DFT results

r²SCAN+U run on nickel orthosilicate olivine finished: B_0 = 162 GPa; vs experiment: bulk modulus = 165 GPa (olivine, 300 K, Brillouin spectroscopy)
r2SCAN run on Ti4CO (I4_1md, no. 109) finished: B_0 = 196 GPa